orthoferrite TmFeO$_{3}$ | r2SCAN+U, with HSE06's ε∞ | static relative permittivity: 23.8
tetragonal Sr$_{2}$CuO$_{2}$Br$_{2}$ [I4/mmm, #139] | r2SCAN+D3, with HSE06's ε∞ | static relative permittivity: 8.7
weissbergite (TlSbS2) [P-1] | GGA-PBEsol | static relative permittivity: 45.8 [experiment: static permittivity = 11.891 (300 K)]
InI [Cmcm] | PBE+D3 | static relative permittivity: 36.0 [experiment: static permittivity = 25.7]
monoclinic strontium gallate (SrGa$_{2}$O$_{4}$) [P2$_{1}$/c, #14] | r2SCAN+D3 | static relative permittivity: 9.7 [experiment: static permittivity = 9.2 (ceramic, microwave frequency, sintered at 1275 C)]
zinc-blende copper monobromide | r2SCAN+D3 | static relative permittivity: 7.0 [experiment: static permittivity = 8 (zincblende, 298 K)]
1T-ZrS2 [P-3m1] | PBE+D3 | static relative permittivity: 36.5 [experiment: static permittivity = 34.5 (CdI2 type, in the basal plane, 298 K, from oscillator fit to reflectance, infrared reflectance)]
tetragonal spinel lithium zinc niobate | r²SCAN | static relative permittivity: 15.9 [experiment: static permittivity = 15.6 (powder, microwave dielectric measurement)]
rock-salt strontium monoxide [Fm-3m, #225] | HSEsol | static relative permittivity: 16.7 [experiment: static permittivity = 13.2 (NaCl type)]
cubic cadmium thioindate (CdIn$_{2}$S$_{4}$) [Fd-3m, #227] | RPBE | static relative permittivity: 15.0 [experiment: static permittivity = 17]
orthorhombic cadmium monoantimonide (CdSb) [Pbca, #61] | r2SCAN+rVV10 | static relative permittivity: 29.1 [experiment: static permittivity = 16.4]
X2-yttrium monosilicate | revPBE+D3 | static relative permittivity: 11.9 [experiment: static permittivity = 9.8 (least principal value, infrared generalized ellipsometry)]